Task: estimate the r2SCAN meta-GGA result for ordered Zn$_{0.5}$Hg$_{0.5}$Se in Cm, No. 8 (-1% uniaxial strain along [001]).
Answer: atomic volume 25.9 Å³ per atom

Task: estimate the PET-OMAD-S+D3(BJ) (machine-learned potential) result for iodine trichloride in P-1, No. 2 (at 4 GPa).
Answer: atomic volume 23.3 Å³ per atom
In experiments on ICl3 (P-1) at ambient pressure, the volume is 29.24 Å³/atom (123 K, diffraction).

Q: What does r2SCAN meta-GGA give for B$_2$PAs in P-4m2, No. 115 (at 8 GPa)?
A: The unit-cell edge length a is 3.241 Å, the lattice constant c is 4.590 Å, the ρ is 4.391 g/cm³, the nearest-neighbor distance averaged over all atoms is 1.969 Å, the shortest bond length from As to its first coordination sphere is 2.021 Å and the longest As bond length in the first coordination shell is 2.021 Å.

Task: estimate the PET-OMat-S (machine-learned potential) result for TaCr2Mn in F-43m (-1.2% biaxial strain in the (111) plane).
Answer: lowest optical-branch frequency at the BZ center (negative for an imaginary mode) 226.0 cm⁻¹